First-principles data

| Compound | Space group | System | Theory | Remark | Result | measured |
|---|---|---|---|---|---|---|
| Ti2RuZn | No. 123 | +1% [001] uniaxial strain | rev-vdW-DF2 | - | computed band gap 0.00 eV | - |
| Ga3AlAs3Sb | R3m | - | HSE06 | - | energy of formation -0.42 eV/atom | - |
| Zn2HgAsI3 | No. 6 | - | PET-OMAD-S (machine-learned potential) | - | volume 33.4 Å³/atom | - |
| TaNb2W3C3 | No. 156 | - | HSE06 | - | density of states within about 0.2 eV of the Fermi level 0.284 states/eV per atom | - |
| Sc3Bi2Te | C2/m | - | HSE06 | - | volume 26.3 Å³/atom | - |
| WO2 | Fm-3m | at 5 GPa | MS2 | - | density of states within about 0.2 eV of the Fermi level 1.473 states/eV per atom; mean Fermi velocity 2.015 10⁵ m/s | - |
| Ag2CdZrTe4 | I-42m | - | TM | - | volume 33.0 Å³/atom | - |
| Ca2AuPd | No. 123 | - | LDA | - | density of states within about 0.2 eV of the Fermi level 0.449 states/eV per atom; mean Fermi velocity 6.741 10⁵ m/s | - |
| Be2CdZn2S5 | R3m | +3% biaxial strain in the (11-20) plane | HSE06 | - | computed smallest direct gap 2.801 eV; energy relative to the unstrained cell 15.47 meV/atom; mean in-plane stress, positive in tension 4.278 GPa | - |
| Y4BiAsO4 | Cmmm | - | MACE-MPA-0 (machine-learned potential) | - | bulk modulus 87 GPa | - |
| BaMnGe | No. 129 | P = 1 GPa | r2SCAN | doubtful: it relaxed to a cell whose proportions differ from the given one's by over 8% | volume 30.5 Å³/atom | BaMnGe (P4/nmm) at ambient pressure: volume = 26.93 Å³/atom (diffraction) |
| Cd3HgZn3Se7 | No. 160 | - | r2SCAN | without LO-TO splitting | top optical phonon 234 cm-1 | - |
| CsClF6 | No. 148 | +1.6% biaxial (0001) strain at constant perpendicular cell length | PBEsol | - | lowest optical phonon at the zone centre (negative if imaginary) 31.27 cm⁻¹; mean electronic relative permittivity 2.369; long-wavelength refractive index (mean over directions) 1.539; birefringence (extraordinary less ordinary index) 0.027 | - |
| IrWO4 | No. 109 | - | TPSS | doubtful: it includes the strain energy of another functional's geometry | energy of mixing from IrO2 and WO2 in the P42/mnm structure 17.41 meV/atom | - |
| Ba2AgMg | No. 38 | - | HSE06 | - | energy of formation -0.14 eV/atom | - |
| V3Mo3Sn2 | R32 | on the lattice of V3Mo3Ge2 | HSEsol | - | computed band gap 0.00 eV | - |
| C15 TiCo2 | - | - | MEAM (force field) | without LO-TO splitting | top optical phonon 395 cm-1 | - |
| Sc2InAl3N6 | P-3m1 | +0.8% biaxial strain in the (0001) plane | PBEsol | - | volume 10.1 Å³/atom | - |
| ZrNi2Si2 | No. 139 | under biaxial strain of +2.4% in the (001) plane | r2SCAN | - | volume 13.9 Å³/atom | unstrained ZrNi2Si2 (I4/mmm): volume = 13.61 Å³/atom (diffraction) |
| CdAg2TiS4 | No. 82 | - | r2SCAN | - | volume 23.3 Å³/atom | - |
| β-Ga2O3 | No. 12 | - | M11-L | - | computed band gap 2.70 eV | band gap = 4.9 eV (bulk) |
| CsMg4PAs2 | P4/mmm | - | vdW-DF3-opt1 | - | computed band gap 1.27 eV | - |
| Ba4GeS5 | No. 79 | P = 2 GPa | MACE-MPA-0 (machine-learned potential) | - | volume 30.4 Å³/atom | - |
| ordered CaSe0.25Te0.75 | No. 65 | - | PBEsol | - | bulk modulus 43 GPa | - |